First-principles data

Q: What does SevenNet-l3i5 (machine-learned potential) give for MnCuP4 [P2/m, #10]?
A: The volume is 14 Å³ per atom.

Q: What does SevenNet-l3i5 (machine-learned potential) give for NbCoNiAl [F-43m, #216] (at 1.5 GPa)?
A: The volume is 13 Å³ per atom.

Q: What does PET-OMAD-S (machine-learned potential) give for Sr2YAgSe4 [P2/m] (at 4 GPa)?
A: The volume is 25 Å³ per atom.

Task: estimate the AM05 result for Pd2AgSn2 [P-3m1, #164].
Answer: volume 19 Å³ per atom

Q: What does DFT (r2SCAN) give for In3Al2Sb5 [R3m]?
A: The volume is 33 Å³ per atom.

Q: What does DFT (PBEsol) give for In3GaNP2As [Pm, #6]?
A: The volume is 22 Å³ per atom.

Q: What does DFT (r2SCAN) give for AgInSiTe4 [I-4, #82]?
A: The volume is 32 Å³ per atom.

Q: What does DFT (PBEsol) give for InGaAlAs3 [C2221, #20]?
A: The volume is 24 Å³ per atom.

Task: estimate the rVV10 result for Au2InGaTe4 [P1, #1].
Answer: volume 32 Å³ per atom

Task: estimate the DFT (PBEsol) result for VW2CN2 [C2, #5] (at 15 GPa).
Answer: volume 9 Å³ per atom

Task: estimate the DFT (PBEsol) result for Li4CuNBrCl [Imm2, #44] (+1% equibiaxial strain in (010)).
Answer: volume 16 Å³ per atom

Task: estimate the mBEEF result for Cs2RuClBr5 [I4mm, #107].
Answer: volume 36 Å³ per atom

Q: What does SCAN+rVV10 give for GaAl2Sb3 [P3m1] (at 2 GPa)?
A: The volume is 28 Å³ per atom.

Task: estimate the DFT (PBEsol) result for CsSrH2F [P4/mmm, #123].
Answer: volume 22 Å³ per atom

Q: What does r2SCAN+rVV10 give for ScMoN3 [Ama2, #40] (+1.5% equibiaxial strain in (100))?
A: The volume is 13 Å³ per atom.

Task: estimate the DFT-LDA result for In4Ga2P3As3 [P3m1, #156].
Answer: volume 24 Å³ per atom

Task: estimate the rVV10 result for MgHfN2 [R-3m, #166].
Answer: volume 11 Å³ per atom

Q: What does DFT (r2SCAN) give for Lu2S [P63mc, #186]?
A: The volume is 23 Å³ per atom.

Q: What does DFT (PBEsol) give for Ba2CoGa [R3m, #160] (uniaxial strain ε = -0.5% along [11-20])?
A: The volume is 33 Å³ per atom.

In experiments on Li2O (Fm-3m), the volume is 8.23 Å³/atom (diffraction).
Q: What does r2SCAN+D3(BJ)-ATM give for antifluorite Li2O?
A: The volume is 8 Å³ per atom.

Task: estimate the PET-OMat-S+D3(BJ) (machine-learned potential) result for Ga2MoWO8F2 [P-4m2].
Answer: volume 13 Å³ per atom

When VIr3 (Pm-3m) is measured, the volume is 13.85 Å³/atom (diffraction).
Task: estimate the DFT (r2SCAN) result for VIr3 [Pm-3m, #221].
Answer: volume 14 Å³ per atom

Q: What does HISS give for BaRaPdO3 [C2/c]?
A: The volume is 18 Å³ per atom.

Task: estimate the DFT (r2SCAN) result for MgHfPd2 [Fm-3m, #225] (+3% equibiaxial strain in (111)).
Answer: volume 18 Å³ per atom

Q: What does mBEEF give for KO8 [I4mm, #107]?
A: The volume is 16 Å³ per atom.

Task: estimate the DFT-LDA result for Ga3AlAs3Sb [R3m, #160].
Answer: volume 24 Å³ per atom

Q: What does r2SCAN+D3(BJ)-ATM give for Ba2SrAu3O6 [C2/m, #12]?
A: The volume is 22 Å³ per atom.

Task: estimate the DFT (PBEsol) result for GaCoF6 [R-3, #148].
Answer: volume 12 Å³ per atom

Q: What does SCAN+rVV10 give for ZnIn2S2Se2 [P1, #1]?
A: The volume is 25 Å³ per atom.

Q: What does rSCAN give for NaMg4Sb3 [P4/mmm, #123] (at 2 GPa)?
A: The volume is 28 Å³ per atom.

Task: estimate the DFT-LDA result for TaW2MoP4 [Amm2, #38].
Answer: volume 14 Å³ per atom

Task: estimate the HSE12 result for ZrCu2Sn [Fm-3m, #225].
Answer: volume 16 Å³ per atom